First-principles data

- Ge₅SSe₃Te in #107: DFT-HSE06 calculated band gap 0.53 eV
- silver niobate in #12: RS-DDH calculated band gap 3.23 eV [expt.: AgNbO3 (phase not stated): band gap 2.8 eV (approximate)]
- zeta′-SnAu₅, +1.5% shear strain between [0001] and [1-100]: PBEsol+D3 calculated band gap 0.00 eV [expt.: unstrained SnAu5 (R32): band gap 0 eV (a metal, no gap)]
- strontium orthovanadate in #5, +0.8% biaxial strain in the (001) plane: DFT-HSE06 calculated band gap 5.23 eV [expt.: unstrained Sr3V2O8 (R-3m): band gap 3.45 eV (powder, 295 K, UV-visible diffuse reflectance)]
- cobalt sulfarsenide in #14, on the lattice of CoPS: PBEsol+DMFT calculated band gap 0.00 eV [expt.: unstrained CoAsS (cobaltite, Pca21): band gap 0.6 eV (298 K)]
- Ga₃In₂AsSb₄ in #160: DFT-HSE06 calculated band gap 0.17 eV
- Hg₈Ge in #139: vdW-DF3-opt1 calculated band gap 0.00 eV
- Cd₃Au₄Sc₂ in #164: HSEsol calculated band gap 0.00 eV
- Sn₄Mn₄YLa₂ in #71, at 2 GPa: DFT-HSE06 (remark: not the ground state) calculated band gap 0.00 eV
- Sn3Ge2 in Cm, +3.6% shear strain between [100] and [010]: HSEsol calculated band gap 0.00 eV
- MnBPb in P21/m, spins up-down-up-down: HSE12s calculated band gap 0.00 eV
- ZrPtSe3Te in Cm, at 0.5 GPa: HSE06+D3(BJ) calculated band gap 0.00 eV
- Al3Mo2Cu in P4/mmm, +2% biaxial strain in the (001) plane: DFT-HSE06 calculated band gap 0.00 eV
- ScSbSe₃ in #11, +1.6% biaxial strain in the (001) plane: rVV10 calculated band gap 0.70 eV
- Fe₉Se₈ in #225: DFT-PBEsol (remark: doubtful) calculated band gap 0.00 eV
- rock-salt NaCl in Fm-3m, +0.75% biaxial strain in the (110) plane: GW (G₀W₀@PBE) calculated band gap 7.98 eV [expt.: unstrained NaCl (NaCl structure, Fm-3m): band gap 8.5 eV (approximate value)]